Computed values

[PBEsol] VWMn4 (P-3m1, trigonal): computed bandgap = 0.00 eV
[HSE06] UNiSn2 (P4/nmm, tetragonal) (remark: not the ground state): computed bandgap = 0.00 eV
[HSE06] KCuGaF6 (C2, monoclinic): computed bandgap = 4.65 eV
[HSE06] SrCdS2O8 (R-3, rhombohedral), on the lattice of SrMgS2O8: computed bandgap = 6.86 eV
[PBEsol] RbKAuAs (P21/m, monoclinic): computed bandgap = 0.92 eV
[HSE06] TaNO (C2/m, monoclinic), +0.75% shear strain between [100] and [010]: computed bandgap = 3.34 eV; vs observed: unstrained TaNO (C2/m): band gap 2.03 eV (powder, optical)
[OFR2] Fe2Pd7 (P-31m, trigonal), on the lattice of Fe2Ni7: computed bandgap = 0.00 eV
[LDA] Cd4SnSe2Te3 (R3m): computed bandgap = 0.00 eV
[PBEsol] FeSi (F-43m): computed bandgap = 0.00 eV; vs observed: FeSi (cubic): band gap 0.06 eV (approximate, at or below 100 K; gap disappears on warming)
[LDA] ordered Si0.25Ge0.75 (I-42d, tetragonal): computed bandgap = 0.38 eV
[HSE06+D3(BJ)] silicon diselenide (P-3m1, trigonal): computed bandgap = 1.07 eV; vs observed: SiSe2 (phase not stated): band gap 2.4 eV
[HSE06] Y3ScO6 (R-3, rhombohedral): computed bandgap = 6.22 eV
[LDA] ScCuSe2 (R-3m, rhombohedral): computed bandgap = 0.80 eV
[r2SCAN+D3(BJ)] Zr2NbReS8 (Imm2), -1.5% uniaxial strain along [001]: computed bandgap = 0.00 eV
[r2SCAN+rVV10] Cs2CoSeSF (Cm, monoclinic), +2% uniaxial strain along [11-20], other dimensions held: computed bandgap = 1.17 eV
[LDA] PtSn3S6Se2 (C2): computed bandgap = 0.71 eV
[HSE06] TaAlGe (I4mm): computed bandgap = 0.00 eV
[HSE06] TiW3C2N2 (P3m1, trigonal), on the lattice of CrW3C2N2: computed bandgap = 0.00 eV
[BEEF-vdW] WSTe (Aem2, orthorhombic), on the lattice of HfSTe: computed bandgap = 0.00 eV
[optPBE-vdW] ordered In0.2Ga0.4Al0.4P (C2221, orthorhombic): computed bandgap = 1.66 eV
[LDA] AuCu8 (I4/mmm, tetragonal): computed bandgap = 0.00 eV
[mBEEF] LaFeCuAl5 (Imm2, orthorhombic), +2.25% shear strain between [001] and [010]: computed bandgap = 0.00 eV
[HSE06] Si5CSn4 (R3m, rhombohedral), at 1.5 GPa: computed bandgap = 0.00 eV
[HSE06] Sr2Ca2Sb2S (I4/mmm, tetragonal), +2.25% shear strain between [001] and [110]: computed bandgap = 1.38 eV
[GW (G0W0 from PBEsol)] B2 Mo0.5W0.5: computed bandgap = 0.00 eV
[LDA] BaAl4 (I4/mmm, tetragonal), +1.5% biaxial strain in the (001) plane: computed bandgap = 0.00 eV
[vdW-DF-C09] Tl4HClBr2 (P2/m, monoclinic): computed bandgap = 1.32 eV
[SCAN+rVV10] silver thiogallate (P3m1, trigonal), +1.5% uniaxial strain along [11-20]: computed bandgap = 1.07 eV; vs observed: unstrained AgGaS2 (I-42d): band gap 2.64 eV (300 K, direct, absorption)
[MN12-SX] K2ZrPoO6 (Fm-3m, cubic): computed bandgap = 2.45 eV
[rVV10] CH3SiNO (Pnma, orthorhombic), on the lattice of CH3GeNO: computed bandgap = 5.45 eV
[AK13] C30H20 (P-1, triclinic): computed bandgap = 1.67 eV
[HSE06] yttrium fluoride (P63/mmc, hexagonal): computed bandgap = 9.86 eV